CdHgZnTe3 (space group P3m1) by DFT-r2SCAN => calculated energy band gap 0.49 eV
Ni2CoFe (space group R-3m) by DFT-PBEsol => calculated energy band gap 0.00 eV
MgI2O6 (space group P3), +0.8% equibiaxial strain in (0001) by HSE06@PBE => calculated energy band gap 4.62 eV
TaZrGe2 (space group Pmm2) by DFT-PBEsol => calculated energy band gap 0.00 eV
In2PAs (space group Pmn21) by HSEsol => calculated energy band gap 0.83 eV
Cu (space group I4/mmm), at 9 GPa by DFT (LDA) => calculated energy band gap 0.00 eV [experimental value: Cu (Fm-3m) at ambient pressure: band gap = 0 eV (a metal, no gap)]
SnSiO4 (space group I-4) by GW (G0W0 from PBE) => calculated energy band gap 5.78 eV
CuInSe2 (space group I-42d), on the lattice of CuGaSe2 by DFT-r2SCAN => calculated energy band gap 0.35 eV [experimental value: unstrained CuInSe2 (chalcopyrite, I-42d): band gap = 1.02 eV]
NiHfGe2 (space group Pmn21), -2.4% [001] uniaxial strain by DFT-PBEsol => calculated energy band gap 0.00 eV
ReMoS6 (space group P4/m), P = 2 GPa by RPBE+SOC => calculated energy band gap 0.00 eV
AuCuO2 (space group R-3m), P = 6 GPa by DFT-PBE => calculated energy band gap 0.00 eV
Al2BP3 (space group P3m1), with the lattice vectors of Ga2BP3 by DFT-r2SCAN => calculated energy band gap 1.36 eV
Mo3WS3Se5 (space group P3m1), +4.5% [0001]/[1-100] shear strain by DFT-PBE => calculated energy band gap 0.28 eV
cubic potassium antimonide, P = 4 GPa by GW (G0W0 from LDA) => calculated energy band gap 2.73 eV [experimental value: K3Sb (cubic, Fm-3m): band gap = 1.4 eV (p-type)]
niobium dioxide (space group I41/a), uniaxial strain ∥ [001]: -2.4%, transverse dimensions constant by DFT-PBE (remark: doubtful: the gap is so narrow that the bands may be crossed or inverted) => calculated energy band gap 0.12 eV [experimental value: NbO2 (distorted rutile, body-centred tetragonal, I41/a): band gap = 0.88 eV (film, resistance versus temperature)]
zirconium germanate (space group Cmmm), +3% [100] uniaxial strain by DFT (LDA) => calculated energy band gap 1.21 eV